Calculated properties

Task: estimate the r²SCAN result for rhombohedral AsGaSZn (R3m, rhombohedral).
Answer: volume 21 Å³/atom

Q: What does PET-OMAD-S (machine-learned potential) give for c-BP (uniaxial [001] strain of -1.2%)?
A: The volume is 11 Å³/atom.
Measurements on unstrained BP (F-43m) find a volume of 11.77 Å³/atom (diffraction).

Q: What does PET-OMat-S (machine-learned potential) give for InAlN2 (R3m) (+1.6% biaxial strain in the (10-10) plane)?
A: The volume is 14 Å³/atom.

Task: estimate the HSE06+D3 result for Ga2TeS (P63mc).
Answer: volume 27 Å³/atom

Task: estimate the PET-OMat-S (machine-learned potential) result for α-Bi$_{2}$O$_{3}$ (at p = 10 GPa).
Answer: volume 15 Å³/atom
Experiment gives Bi2O3 (P21/c) at ambient pressure a volume of 16.47 Å³/atom (diffraction).

Task: estimate the PBEsol result for tetragonal Pb$_{4}$SSe$_{2}$Te (P4/mmm, tetragonal) ((001) plane strained biaxially by -0.5%).
Answer: volume 29 Å³/atom

Task: estimate the PBEsol+D3(BJ) result for tetragonal ordered Ba$_{0.5}$Sr$_{1.5}$Zn (P4mm, tetragonal).
Answer: volume 34 Å³/atom

Q: What does LDA give for NiSi2 (Fm-3m) (+0.75% biaxial strain in the (110) plane)?
A: The volume is 13 Å³/atom.
In the lab, unstrained NiSi2 (Fm-3m) shows a volume of 13.17 Å³/atom (diffraction).

Task: estimate the r²SCAN result for Cd2ZnSe2Te (Imm2).
Answer: volume 29 Å³/atom

Q: What does PBEsol give for orthorhombic lutetium tungsten nitride (LuWN$_{3}$) (Ama2, orthorhombic)?
A: The volume is 14 Å³/atom.

Q: What does PET-OMAD-S (machine-learned potential) give for orthorhombic calcium bismuth nitride (CaBiN) (Pmmn, orthorhombic)?
A: The volume is 21 Å³/atom.

Task: estimate the r²SCAN result for tetragonal dysprosium vanadium oxide (DyVO$_{4}$) (I4$_{1}$/amd, tetragonal).
Answer: volume 13 Å³/atom
When it is measured, the volume is 13.34 Å³/atom (diffraction).

Q: What does r²SCAN give for orthorhombic Cu$_{2}$GeHgSe$_{2}$Te$_{2}$ (Fmm2, orthorhombic) ((010) plane strained biaxially by +0.8%)?
A: The volume is 26 Å³/atom.

Task: estimate the PET-OMat-S (machine-learned potential) result for rhombohedral C$_{7}$Si (R3m, rhombohedral).
Answer: volume 7 Å³/atom

Q: What does LDA give for rhombohedral ordered ScSe$_{0.5}$Te$_{0.5}$ (R3m, rhombohedral)?
A: The volume is 22 Å³/atom.

Q: What does HSE06 give for Rh2CuSn (P4/mmm)?
A: The volume is 15 Å³/atom.
In experiments on Rh2CuSn (Fm-3m), the volume is 14.51 Å³/atom (diffraction).